Calculated properties

Crystal & Symmetry & System & Theory & Remark & Computed band gap [eV] & measured \\
\hline
WMo3Te8 & Imm2 & -1.5% biaxial strain in the (010) plane & GW (G0W0 from r2SCAN) & - & 1.03 & - \\
inverse Heusler Fe2CoGe & - & - & DFT-r2SCAN & - & 0.00 & - \\
MgCd2Zn3Te6 & P3m1 & - & PBEsol+D3(BJ) & - & 1.03 & - \\
CsRbHgGeSe4 & I-4 & - & DFT-r2SCAN & - & 1.44 & - \\
vacancy-ordered double perovskite rubidium hexabromostannate & - & under biaxial strain of +2.25% in the (001) plane & PBE0@PBE & - & 3.05 & - \\
zinc cyanamide & I-42d & under an applied pressure of 2 GPa & r2SCAN+D4 & - & 3.97 & ZnCN2 (I-42d) at ambient pressure: band gap 4.32 eV (indirect gap) \\
Mo3W3Pt2 & C2 & - & DFT (LDA) & - & 0.00 & - \\
NbRh3Ga2 & P4/mmm & on the lattice of VRh3Ga2 & HSEsol & - & 0.00 & - \\
Pb3CdSe2Te2 & R3m & - & M06-SX & - & 1.19 & - \\
TiNb2Si2C5 & R3m & - & HISS & - & 0.00 & - \\
Mg2HfZrPt4 & P4/mmm & - & DFT-HSE06 & - & 0.00 & - \\
Pb3SnSe4 & C2/m & on the lattice of Pb3SnS4 & DFT-r2SCAN & - & 0.00 & - \\
YSO & Cmce & - & DFT-HSE06 & - & 2.16 & - \\
PdSn2 & I4/mcm & - & DFT-HSE06 & - & 0.00 & PdSn2 (phase not stated): band gap 0 eV (a metal, no gap) \\
MoCoAl2 & P4/mmm & - & DFT-HSE06 & not the ground state; doubtful & 0.00 & - \\
aurous sulfide & Pn-3m & - & GW (G0W0 from PBEsol) & - & 2.84 & - \\